## LiBiO3 (R-3c), (11-20) surface, 5.5 Å film
r²SCAN results
remark: doubtful: it includes the strain energy of another functional's geometry
surface energy σ: 1.1 J m⁻²

## (110) CaYAsS surface (P4/mmm, tetragonal), 5.7 Å film
revPBE results
E_vac − E_CBM: 3.3 eV

## TiNbRu4Al2 (R-3m, rhombohedral)
SevenNet-l3i5 (machine-learned potential) results
ΔHf: -0.7 eV atom⁻¹

## MnZnTe2 (P-4m2), neutral Mn vacancy, 32-atom cell
PBEsol results
cell spin magnetic moment: 3 μ_B
highest spin magnetic moment among all atomic sites: 3.944 μ_B

## FePtNi6 (P4/mmm, tetragonal), neutral V_Fe defect, 32-atom cell, from the pure elements
TPSS results
remark: doubtful: it includes the strain energy of another functional's geometry
formation energy E_f: 2.4 eV

## ordered Mg0.8Zn0.2O (Immm, orthorhombic)
rigid-ion Morse (force field) results
bulk modulus K: 172 GPa

## TiSn2Se6 (P-3m1, trigonal), Sb_Sn defect, 1 in 8
PBE+D3(BJ) results
remark: doubtful: the moment doesn't fit the electron count, so bands are partly filled on this k-mesh
cell spin magnetic moment: 0.727 μ_B
highest spin magnetic moment among all atomic sites: 0.065 μ_B

## TiNbAl6 (C2/m), neutral Al vacancy (next to 8 Al, 3 Nb and 1 Ti), 24-atom cell, from the pure elements
PET-OMAD-S (machine-learned potential) results
formation energy E_f: 2.4 eV

## BiSbSTe2 (C2/m, monoclinic), ultrathin sheet, 2 layers
PBE+D3(BJ) results
cleavage energy: 0.4 J m⁻²

## Tl3AsSe3 (R3m)
r²SCAN results
volume per atom: 30 Å^3/atom
experiment: volume = 28.50 Å³/atom (diffraction)

## CdHfAs2O8 (I-4m2, tetragonal)
PBEsol results
remark: doubtful
directional harmonic mean hole mass ⟨1/mh*⟩⁻¹: 1.043 mₑ

## ordered TiNiGe0.5Si0.5 (Pmn21, orthorhombic)
PBE results
a-axis length: 3.707 Å
b lattice parameter: 6.222 Å
cell parameter along the c axis: 7.096 Å
density ρ: 6.369 g/cm3
avg. NN distance rNN: 2.422 Å
average distance from Si to its 9 nearest neighbors: 2.493 Å